Computed values

formula; space group; system; functional; remark; result; lab value
Rh₈Sn(001) surface; I4/mmm, #139; 7.7 Å thick layer; r2SCAN+D3(BJ); -; surface formation energy 2.76 J/m2; -
ScPt₂Zn(110) surface; P4/mmm, #123; 7.0 Å thick layer; vdW-DF; -; surface formation energy 1.19 J/m2; -
Sc₄N₂Se₃(010) surface; C2/m, #12; 3.7 Å thick layer; PBEsol; -; CBM depth below vacuum 3.52 eV; -
Ca₃MnCo₂Ru₃P₆; F222, #22; -; SOGGA11; doubtful: it includes the strain energy of another functional's geometry; enthalpy of formation -0.91 eV/atom; -
Pt₃Si; Pnma, #62; -; LDA; -; average DOS within approximately ±0.4 eV of the Fermi level 0.327 states/eV per atom; -
ScCo2; P63/mmc; (10-10) surface, 4.1 Å film; PBEsol; -; surface formation energy 2.15 J/m2; -
L12 TiPt3; Pm-3m; Lu substituting for Ti, 1 in 8; HSE06; doubtful; average DOS within approximately ±0.4 eV of the Fermi level 0.209 states/eV per atom; -
HfSnPt₂Se₈; P2/m, #10; point defect Cr_Pt (site 2 of 2), substituted fraction x = 1/4; rMS-RPBEl; doubtful: the moment doesn't fit the electron count, so bands are partly filled on this k-mesh; "total spin moment per cell 2.874 Bohr magnetons; maximum local spin moment 2.991 Bohr magnetons"; -
LaBiO₃; P2₁/c, #14; -; PBEsol; -; average volume per atom 16.8 Å³/atom; -
Na₂Cu₂CrTe₄; C2/m, #12; -; LDA; -; net magnetic moment μ 0.31 μB/atom; -
Ag₃O₄; P2₁/c, #14; -; r²SCAN; -; "lattice parameter a 3.600 Å; lattice constant b 9.238 Å; c 5.676 Å; crystal density 7.041 g/cm3; ⟨dNN⟩ 2.036 Å; conventional unit cell angle β 104.4 deg"; a = 3.579, b = 9.208, c = 5.677 Å (X-ray diffraction, on the paper's own axes)
Sc₂BiSe; R3m, #160; point defect V_Se[0], 28-atom simulation cell; vdW-DF2; -; average DOS within approximately ±0.4 eV of the Fermi level 0.691 states/eV per atom; -
KRhSeS; C2/m; -; PET-OMat-S (machine-learned potential); -; enthalpy of formation -0.73 eV/atom; -
SrCoO₂Br; Cmcm, #63; point defect Liᵢ[0], 30-atom simulation cell; r²SCAN; -; largest displacement of a host atom 0.295 Å; -
BaGaSnSb₃; P2₁/m, #11; point defect V_Sb[0] (next to 2 Ba, 3 Ga and 1 Sn), 24-atom supercell, elemental reference states; PBEsol; -; formation enthalpy 1.33 eV; -
BiNbO₄; I4₁/a, #88; point defect Nb_Bi[0], 24-atom supercell, elemental reference states; r2SCAN+D3(BJ); -; formation enthalpy -1.24 eV; -
SnZrS₃(010) surface; Pnma, #62; 5.5 Å thick layer; HISS; -; calculated direct gap Eg,dir 2.806 eV; bulk SnZrS3 (Pnma): band gap = 1.21 eV (powder, optical measurement)
Al₆P₂AsSb₃; P3m1, #156; point defect P_As[0], 48-atom supercell, elemental reference states; HSE06; doubtful: it includes the strain energy of another functional's geometry; formation enthalpy -0.02 eV; -
Fe₂Co₃Pd₃; P4̄m2, #115; point defect Ru_Co (next to 2 Co, 4 Fe and 6 Pd), substituted fraction x = 1/12; PBEsol; -; "lattice parameter a 3.703 Å; c 7.285 Å; doped-site bond distance d_avg, averaged over the 12 nearest neighbours 2.630 Å; volumetric strain based on volume per atom 0.844 %"; -
Ag2ZnSiS4; Pc; Cl substituting for S (site 2 of 4), 1 in 16; PBEsol; -; ΔE_sub 1.55 eV; -
Cu2ZnSnSeTe3; Cm; -; PBEsol; -; lowest q = 0 optical phonon frequency ν_opt (minus sign if imaginary) 49.88 cm⁻¹; -
Zn8S3Se3Te2; P3m1; -; LDA+U; -; "calculated maximum gap around the Fermi energy 0.315 eV; calculated E_gap (HOMO-LUMO) 0.315 eV"; -
Rh₂NiGe(110) surface; Fm3̄m, #225; 6.2 Å thick layer; PBEsol; -; net magnetic moment μ 0.30 μB/atom; -
Ba₃SrTa₂O₉; P3̄m1, #164; point defect Ir_Ta, substituted fraction x = 1/4; r²SCAN; -; "calculated maximum gap around the Fermi energy 2.078 eV; calculated E_gap (HOMO-LUMO) 0.145 eV"; -